First-principles data

- LaCoNi4 (space group Cmmm), (130) surface: r²SCAN surface energy σ 1.82 J/m²
- Cs3Au3Sn2 (space group R-3m): r²SCAN formation energy -0.39 eV atom⁻¹
- Cs2Ba3Bi4(010) (space group P21/c): r2SCAN+rVV10 ionization potential 2.49 eV
- FeSi (space group P21/c): r²SCAN bulk modulus B 192 GPa; vs experiment: FeSi (B20, P213): bulk modulus = 160 GPa (powder, neutron diffraction)
- Ti4CO2 (space group R-3m): r2SCAN+rVV10 formation energy -2.00 eV atom⁻¹
- PtTiSF6 (space group I-42d): r2SCAN+U+rVV10 formation energy -2.47 eV atom⁻¹
- Sr2PtGe (space group Amm2), species: Ag Cu Ir Ni Pd Rh Zn: r2SCAN+rVV10 reaction exothermicity with solid nickel 0.07 eV per Ni atom, first-stage gravimetric Ni uptake capacity 8.8 %, energy given off on taking up solid Pd 0.88 eV per Pd atom, first-stage gravimetric Pd uptake capacity 19.2 %, energy given off on taking up solid Rh 0.73 eV per Rh atom, first-stage gravimetric Rh uptake capacity 23.2 %
- ScAl3O6(01-12) (space group R3): r²SCAN surface energy σ 1.69 J/m²
- Mn5CP2 (space group Pbam): r2SCAN+rVV10 formation energy -0.39 eV atom⁻¹
- Ga2O2(SeO3) (space group C2/m): r2SCAN+rVV10 formation energy -1.60 eV atom⁻¹
- TeS2 (space group P21/c), spin-paired calculation: r2SCAN+rVV10 D_calc 4.07 g/cm³, E_coh 2.83 eV atom⁻¹
- Cu4CrSe5 (space group R-3m): r2SCAN+rVV10 (remark: the magnetic order is undecided) maximum on-site magnetic moment 2.97 μB, saturation magnetization 0.17 T, magnitude of the spin polarisation P at the Fermi energy 8 %, energy gain of the FM state over the most stable alternative spin configuration 0.0 meV per magnetic atom
- Ni3HfO5 (space group Pmn21): r2SCAN+U maximum on-site magnetic moment 1.67 μB, saturation magnetization 0.00 T, energy gain of the FM state over the most stable alternative spin configuration -13 meV per magnetic atom
- Sc3N (space group P-3m1): r²SCAN net spin moment 0.00 Bohr magnetons per atom
- Ti3B2C2 (space group R-3m): r²SCAN D_calc 4.74 g/cm³, E_coh 6.98 eV atom⁻¹, density of states at the Fermi level 0.129 per eV per atom
- Li3Nb3Mo4B20 (space group Imm2): r2SCAN, quasi-harmonic to first order average linear CTE at 300 K (r2SCAN) 5.5 ppm/K, r2SCAN average linear TEC in the range 300–1000 K 7.5 ppm/K, average Grüneisen parameter at 300 K (r2SCAN) 1.43, thermal pressure coefficient αK_T at 300 K calculated with r²SCAN 4.19 MPa/K